DFT (r2SCAN) gives the zirconium carbide Zr3C2 in P-3m1 a formation energy of -0.85 eV per atom.
r2SCAN+rVV10 gives the potassium calcium protactinium sulfide K3Ca2PaS6 in C2/m a hole effective mass at 6° from the a axis of 2.5 mₑ, a b-axis hole mass mh,b of 3.1 mₑ and a hole mass 6° off the ab-plane normal of 17 mₑ.
r2SCAN+SOC gives NH4PbCl3 in R3 an electronic band gap at the r2SCAN+SOC level of 2.06 eV.
r2SCAN+rVV10 gives GaBr3 in P21/c a volume of 31.6 Å³ per atom. Experimentally, it has a volume of 32.76 Å³/atom (diffraction).
r2SCAN+rVV10 predicts that the lanthanum phosphide La3P in Pnma has an interband imaginary permittivity ε″ at 0.5 eV of 96, an interband imaginary permittivity ε″ at 0.75 eV of 56, an interband imaginary permittivity ε″ at 1 eV of 53, an interband imaginary permittivity ε″ at 1.25 eV of 34, an interband imaginary permittivity ε″ at 1.5 eV of 28 and an interband imaginary permittivity ε″ at 2 eV of 17.
DFT (r2SCAN) predicts that the thorium hafnium nitride ThHf2N4 in Cmcm has a R(450 nm) of 30 %, a R(550 nm) of 29 %, a R(633 nm) of 29 % and a R(650 nm) of 29 %.
r2SCAN+rVV10 gives CrPSe2S2 in C2/m an elastic constant C46 of 1.0 GPa.
r2SCAN+rVV10 predicts that Ba2ZnPaS5 in Cmc21 has a volume of 26.2 Å³ per atom.
DFT (r2SCAN) gives the praseodymium rhodium germanide Pr2Rh3Ge5 in Ibam a g(EF) of 0.42 per eV per atom.
DFT (r2SCAN) gives Nb2Pt9Ga intermetallic in P4/mmm a computed band gap of 0.00 eV.
r2SCAN+U gives Fe2CoNiSr4O12 in Cm a resistivity–mean free path product along the worst axis of 41.0 ×10⁻¹⁶ Ω m² and a degree of transport spin polarisation of 95 %.
r2SCAN+U predicts that CsMo3O8 in P-3m1 has an energy offset ΔE to the next same-spin valence band of 0.14 eV.